Within Stillinger-Weber (force field), CdZn3S4 (P3m1) is found to have an average volume per atom of 21.0 Å3/atom.

Al1 As1 Ga3 P3 (R3m) (+3% (0001) biaxial strain) was studied in GFN1-xTB (tight binding), where its average volume per atom equals 23.4 Å3/atom.

Within PBEsol, ordered Zr0.75Ti0.25O2 (C222) (-1.5% (100) biaxial strain) is found to have an average volume per atom of 13.3 Å3/atom.

Within PBEsol, Co1 Fe2 O4 (Fd-3m) is found to have an average volume per atom of 9.2 Å3/atom.

Within PBEsol, Co3 Fe1 Pt4 (P-4m2) (+1.5% (001) biaxial strain) is found to have an average volume per atom of 13.2 Å3/atom.

NiAs-type TiSb (initial structure: P63/mmc) was studied in r2SCAN, where its average volume per atom equals 22.0 Å3/atom. In experiments on it, the volume is 22.91 Å³/atom (diffraction).

Within SevenNet-l3i5 (machine-learned potential), Cr1 N8 Nb7 (P-3m1) is found to have an average volume per atom of 10.9 Å3/atom.

Within PET-MAD-S 1.6 (machine-learned potential), cuprite-type Ag2O is found to have an average volume per atom of 18.0 Å3/atom. In experiments on it, the volume is 17.98 Å³/atom (diffraction).

hcp K (P63/mmc) was studied in AM05, where its average volume per atom equals 62.6 Å3/atom. Experiment gives K (Im-3m) a volume of 71.77 Å³/atom (66 K, diffraction).

Within PBE, cubic SrF2 (at p = 2 GPa) is found to have an average volume per atom of 16.3 Å3/atom. When SrF2 (Fm-3m) at ambient pressure is measured, the volume is 15.54 Å³/atom (diffraction).

GaAlAs2 (P3m1) was studied in MACE-MPA-0+D3(BJ) (machine-learned potential), where its average volume per atom equals 23.0 Å3/atom.

Within PBEsol, C1 N3 Ti4 (Pm-3m) is found to have an average volume per atom of 9.4 Å3/atom.

I1 La1 S4 Sc2 (P4/mmm) was studied in PET-OMAD-S (machine-learned potential), where its average volume per atom equals 30.0 Å3/atom.

Within PBE, Hf1 O6 Si2 (C2) is found to have an average volume per atom of 15.3 Å3/atom.

Within r2SCAN, Ge1 Nb1 Si1 Ti1 (Pmm2) (-1% (001) biaxial strain) is found to have an average volume per atom of 15.6 Å3/atom.

Within AM05, zinc-blende SiGe (F-43m) is found to have an average volume per atom of 21.7 Å3/atom.

Within PET-OMAD-S (machine-learned potential), Mo1 O9 W2 (Cmmm) (+1.5% (001) biaxial strain) is found to have an average volume per atom of 15.4 Å3/atom.

Within PET-OMat-S (machine-learned potential), Cr2Si (P-3m1) (-0.8% biaxial strain in the (11-20) plane) is found to have an average volume per atom of 11.8 Å3/atom.

PbCaH4 (Pmn21) was studied in PET-OMat-S (machine-learned potential), where its average volume per atom equals 13.1 Å3/atom.

Within MACE-MPA-0 (machine-learned potential), Al4 Au1 Cu1 (I422) is found to have an average volume per atom of 16.4 Å3/atom.

Within LDA, Bi1 Br1 Se1 (Pnma) ([100] axis strained uniaxially by -0.8%) is found to have an average volume per atom of 28.4 Å3/atom.

Within PBEsol+U, ordered Zr0.5Ti0.5O2 (P-4m2) is found to have an average volume per atom of 10.5 Å3/atom.

Within PBE+D3(BJ), VSnS4 (P2/m) is found to have an average volume per atom of 19.5 Å3/atom.

Co2 Mo1 (Fd-3m) (-1.2% (001) biaxial strain) was studied in EAM (force field), where its average volume per atom equals 12.9 Å3/atom.

Within PET-OMAD-S (machine-learned potential), MoTiS4 (Cmmm) is found to have an average volume per atom of 18.3 Å3/atom.

Sr2LaNbO6 (Amm2) was studied in MACE-MPA-0 (machine-learned potential), where its average volume per atom equals 18.4 Å3/atom.

Within PBE, HfO2 (Pca21) is found to have an average volume per atom of 11.3 Å3/atom. Measurements on HfO2 (P21/c) find a volume of 11.53 Å³/atom (diffraction).

S1 Sn1 (P4/nmm) was studied in LDA, where its average volume per atom equals 23.2 Å3/atom. In the lab, S1 Sn1 (Pnma) shows a volume of 24.31 Å³/atom (diffraction).

As2 Hg1 Pt1 (R3m) was studied in PET-MAD-S 1.6 (machine-learned potential), where its average volume per atom equals 24.5 Å3/atom.

Bi2 Sr2 Zn1 (Ibam) ([001] axis strained uniaxially by +2.4%) was studied in PBE+D3, where its average volume per atom equals 34.4 Å3/atom.

fluorite TiO2 was studied in PBE, where its average volume per atom equals 9.4 Å3/atom. As measured, TiO2 (P42/mnm) has a volume of 10.40 Å³/atom (diffraction).

orthorhombic BaCl2 (Pnma) (+0.75% (100) biaxial strain) was studied in PET-OMat-S (machine-learned potential), where its average volume per atom equals 31.0 Å3/atom. In experiments on unstrained BaCl2 (Pnma), the volume is 29.24 Å³/atom (diffraction).